DFT results

When CdSnO2 (#129) (external pressure of 2 GPa) is calculated with optB88-vdW, the V/N is 16.5 Å3/atom.
We ran DFT (PBEsol) on TiRuIrAl (#99) (external pressure of 3 GPa) and found that its V/N is 13.7 Å3/atom.
We ran rigid-ion Morse (force field) on BaTiO3 (Amm2) (remark: doubtful) and found that its V/N is 12.8 Å3/atom. As measured, it has a volume of 12.85 Å³/atom (diffraction).
We ran BLYP on TaW3N4 (Amm2) and found that its V/N is 10.9 Å3/atom.